{"compound": "BeZnS2", "space_group": "Pmn21", "method": "LDA", "remark": "doubtful: it includes the strain energy of another functional's geometry", "total energy with respect to the I-42d structure [meV per atom]": 12.07}
{"compound": "MoCr7", "space_group": "I4/mmm", "system": "-2% biaxial strain in the (001) plane", "method": "MACE-MPA-0 (machine-learned potential)", "cell volume per atom [Å3/atom]": 12.1}
{"compound": "CdAlGaSe3Te", "space_group": "P1", "system": "+1.5% biaxial strain in the (100) plane", "method": "PBEsol", "εs": 10.7}
{"compound": "SrPd", "space_group": "R-3m", "method": "r²SCAN", "crystal density [g/cm3]": 4.721, "avg. NN distance rNN [Å]": 2.904, "lattice parameter a [Å]": 4.491, "c-axis lattice parameter [Å]": 23.45, "⟨d⟩ from the Pd site to its 3 NNs [Å]": 2.593}
{"compound": "TiSn2O6", "space_group": "P-31m", "method": "LDA", "εs": 28.1}
{"compound": "Hf2N", "space_group": "P-3m1", "method": "r²SCAN+SOC", "heat of formation [eV/atom]": -1.37}
{"compound": "Ga2BAlN3As", "space_group": "Pm", "method": "r²SCAN", "heat of formation [eV/atom]": -0.64}
{"compound": "FeIr3Al2", "space_group": "P-3m1", "method": "PBEsol", "cell volume per atom [Å3/atom]": 13.3}
{"compound": "GaAlB3N5", "space_group": "R3m", "method": "LDA", "remark": "doubtful: it includes the strain energy of another functional's geometry", "heat of formation [eV/atom]": -1.09}
{"compound": "GaAl3N4", "space_group": "Cm", "system": "-1.5% biaxial strain in the (001) plane, other dimensions held", "method": "PBEsol", "strain energy per atom [meV per atom]": 7.717, "half-trace of the in-plane stress tensor (compression negative) [GPa]": -7.516}
{"compound": "Ge2As2Te5", "space_group": "P-3m1", "system": "-2.25% uniaxial strain along [11-20], other dimensions held", "method": "r²SCAN+rVV10", "lowest optical-branch frequency at the BZ center (negative for an imaginary mode) [cm-1]": -73.58}
{"compound": "Mg2SeTe", "space_group": "I-42d", "system": "at 4.5 GPa", "method": "PBEsol", "calculated energy gap [eV]": 2.64}
{"compound": "GaClBr2", "space_group": "P1", "method": "r²SCAN+D3(BJ)", "crystal density [g/cm3]": 4.172, "avg. NN distance rNN [Å]": 2.453, "lattice parameter a [Å]": 6.230, "b [Å]": 6.301, "c-axis lattice parameter [Å]": 6.515, "⟨d⟩ from the Ga site to its 6 NNs [Å]": 2.481}
{"compound": "SrCaY2Au4Zn4", "space_group": "C2/m", "system": "-2.4% biaxial strain in the (001) plane", "method": "r²SCAN", "lowest optical-branch frequency at the BZ center (negative for an imaginary mode) [cm-1]": 46.80}
{"compound": "MgSc2Cu", "space_group": "P4/mmm", "method": "r²SCAN", "calculated energy gap [eV]": 0.00}
{"compound": "BeCdZn2S4", "space_group": "Amm2", "method": "PBEsol", "heat of formation [eV/atom]": -0.78}
{"compound": "CaZr2Ir2", "space_group": "I4/mmm", "system": "+3% biaxial strain in the (001) plane", "method": "PBEsol", "cell volume per atom [Å3/atom]": 22.5}
{"compound": "B2 iron monoaluminide", "method": "LDA+SOC", "net magnetization [μ_B/atom]": 0.35}
{"compound": "Pb5Se3Te2", "space_group": "Immm", "system": "at 4 GPa", "method": "LDA", "cell volume per atom [Å3/atom]": 27.2}
{"compound": "GaIn4AsN4", "space_group": "Cm", "method": "PET-OMat-S (machine-learned potential)", "cell volume per atom [Å3/atom]": 17.2}
{"compound": "A15 V3Au", "system": "-1.6% biaxial strain in the (110) plane", "method": "PBEsol", "density of states within about 0.2 eV of the Fermi energy [states/eV per atom]": 1.699, "strain energy per atom [meV per atom]": 6.371, "half-trace of the in-plane stress tensor (compression negative) [GPa]": -4.941}
{"compound": "HfSnSe4", "space_group": "C2/m", "system": "on the lattice of HfSnS4", "method": "PBEsol", "density of states within about 0.2 eV of the Fermi energy [states/eV per atom]": 0.222}
{"compound": "Ag3Al5", "space_group": "Cmm2", "method": "r²SCAN", "lattice parameter a [Å]": 5.779, "b [Å]": 7.988, "c-axis lattice parameter [Å]": 5.687, "crystal density [g/cm3]": 5.801, "avg. NN distance rNN [Å]": 2.787}
{"compound": "MgZn3S4", "space_group": "P-4m2", "system": "on the lattice of MgCd3S4", "experiment": "Zn0.75Mg0.25S (alloy, P63mc): band gap = 3.95 eV (film, 300 K, optical transmission)", "method": "HSE06", "calculated smallest direct gap [eV]": 2.696}
{"compound": "zinc tin phosphide", "space_group": "P-4m2", "method": "PBEsol", "cell volume per atom [Å3/atom]": 22.3}
{"compound": "Cd5ZnSeS3Te2", "space_group": "Cm", "method": "HISS+SOC", "calculated smallest direct gap [eV]": 1.576}
{"compound": "AuGeSb", "space_group": "P213", "method": "PET-OMAD-S (machine-learned potential)", "remark": "without LO-TO splitting", "highest optical phonon frequency at Γ [cm-1]": 189}
{"compound": "CuHg2GaS4", "space_group": "I-4", "method": "HSE06", "remark": "doubtful: it includes the strain energy of another functional's geometry", "heat of formation [eV/atom]": -0.46}
{"compound": "scandium monogermanide", "space_group": "Cmcm", "method": "PET-MAD-S 1.6 (machine-learned potential)", "cell volume per atom [Å3/atom]": 19.1}
{"compound": "MgAg2SnS4", "space_group": "P-42m", "system": "-3% biaxial strain in the (001) plane", "method": "rVV10", "strain energy per atom [meV per atom]": 6.505, "half-trace of the in-plane stress tensor (compression negative) [GPa]": -1.454}
{"compound": "KLi6PO6", "space_group": "R-3m", "method": "r²SCAN", "conduction-band effective mass [m0]": 0.52}
{"compound": "CsNaHgS2", "space_group": "I-4m2", "method": "LDA+U", "cell volume per atom [Å3/atom]": 25.5}